Compound & Space group & System & Functional & Remark & Atomic volume [Å3/atom] & experiment \\
\hline
TaPd & P4/nmm & - & r2SCAN meta-GGA & - & 16.4 & - \\
WNb$_2$Hf$_2$C$_5$ & #160 & +1.6% (0001) biaxial strain & GGA-PBEsol & - & 11.5 & - \\
AlBNP & #12 & under an applied pressure of 10 GPa & rev-vdW-DF2 & - & 11.9 & - \\
InNb$_2$ & #139 & - & PET-OMAD-S (machine-learned potential) & - & 18.9 & - \\
MoCsTeO$_6$ & #149 & - & r2SCAN meta-GGA & - & 18.2 & - \\
In$_2$GaAlN$_4$ & #38 & - & PET-OMat-S (machine-learned potential) & - & 13.5 & - \\
C$_4$H$_9$NO$_4$Se & #7 & - & r²SCAN+D3(BJ) & - & 9.7 & - \\
Co$_6$Mn$_5$Ge & #71 & uniaxially strained by +2% along [001] & r2SCAN meta-GGA & - & 11.6 & - \\
NiPt$_2$Ge$_3$ & #160 & - & r²SCAN+rVV10 & - & 16.7 & - \\
MnLaGe & #59 & up-up-down-down spin configuration & AM05 & - & 20.8 & - \\
Zn$_2$Au$_2$Pb$_3$P$_4$ & #164 & - & GGA-PBEsol & - & 21.2 & - \\
HfNb3O8 & R-3m & -2% biaxial strain in the (0001) plane & PET-OMAD-S (machine-learned potential) & - & 10.0 & - \\
NiAs-type AlAs & - & - & GFN1-xTB (tight binding) & doubtful: it relaxed to a cell whose proportions differ from the given one's by over 8% & 16.8 & AlAs (F-43m): volume 22.67 Å³/atom (diffraction) \\
AuCu3-type Al$_3$U & - & uniaxially strained by +1.5% along [001] & TM & not the ground state & 19.1 & unstrained Al3U (Pm-3m): volume 19.23 Å³/atom (diffraction) \\
KZr2PbO6 & C2/c & - & MACE-MPA-0 (machine-learned potential) & - & 19.0 & - \\
Co$_3$Ca$_2$Ge$_2$ & #51 & - & GGA-PBE & - & 18.4 & - \\
Mo2O2ICl7 & P1 & at 1 GPa & rev-vdW-DF2 & - & 22.7 & - \\
Ag$_2$CuRbSe$_2$ & #12 & - & r²SCAN+D3(BJ)-ATM & - & 28.8 & - \\
Ru$_5$Cr & #189 & - & r2SCAN meta-GGA & - & 13.2 & - \\
N & #167 & under an applied pressure of 0.5 GPa & optPBE-vdW & doubtful: the pseudopotential, basis or grid may have caused an error & 18.7 & - \\
AuPd & #166 & -3% (11$\bar{2}$0) biaxial strain & r2SCAN meta-GGA & - & 16.0 & - \\
Al$_4$Ag & #166 & uniaxially strained by -2.4% along [1$\bar{1}$00] & GGA-PBEsol & - & 16.1 & - \\
Pt$_3$Ir$_3$W$_2$ & #187 & - & GGA-PBEsol & - & 14.7 & - \\
SrBaCl$_4$ & #123 & +2.4% (110) biaxial strain & DFT-LDA & - & 28.6 & - \\